Simulation summary

According to PBEsol, Ti3Fe2Zn (P4/mmm) (at 5 GPa) has a calculated bandgap of 0.00 eV.

At the LDA level, O2 S3 Sb2 Sr2 (C2/m) (+2.4% biaxial strain in (001), no Poisson relaxation) shows a calculated bandgap of 1.00 eV. Experiment gives unstrained O2 S3 Sb2 Sr2 (P21/c) a band gap of 2.44 eV (powder, diffuse reflectance).

At the B3LYP level, Ba6 S2 Se3 Te1 (C2/m) (biaxial ε_∥ = -1%, (001) plane) shows a calculated bandgap of 3.09 eV.

At the HSE12 level, As1 Ca2 P1 S6 (R3) (biaxial ε_∥ = +1%, (0001) plane) shows a calculated bandgap of 3.76 eV.

At the HSE06 level, In1 Te2 Y1 (R-3m) shows a calculated bandgap of 0.42 eV.

According to HSE06, Ba1 O3 Zr1 (R-3c) has a calculated bandgap of 4.82 eV. When Ba1 O3 Zr1 (Pm-3m) is measured, the band gap is 5.02 eV (powder, diffuse reflectance).

At the HSE06 level, Rb2CrF5 (P4/mmm) (+4.5% biaxial strain in the (001) plane) shows a calculated bandgap of 5.23 eV.

At the PBEsol+D3(BJ) level, In5 N4 Sb1 (I-4) shows a calculated bandgap of 0.00 eV.

At the HSE03 level, Cu2 Y2 Zn1 (Immm) (at the lattice parameters of Y2Pt2Zn) shows a calculated bandgap of 0.00 eV.

At the MS2 level, ordered Sn0.125Si0.875 (R3) (biaxial ε_∥ = +3%, (0001) plane) shows a calculated bandgap of 0.00 eV.

According to LDA, Ga1 N1 Y3 (Pm-3m) has a calculated bandgap of 0.00 eV.

At the optB88-vdW level, BaSr2Zn3O6 (C2) shows a calculated bandgap of 2.29 eV.